Task: estimate the r2SCAN meta-GGA result for a neutral Pt-site vacancy in Ti6PtSn (Pm-3, #200) (32-site supercell).
Answer: DOS near EF (about ±0.4 eV) 1.138 states/eV per atom

Task: estimate the r2SCAN meta-GGA result for Ge (P43212, #96).
Answer: V/N 20.9 A^3/atom
Experimentally, Ge (P43212) has a volume of 20.45 Å³/atom (diffraction).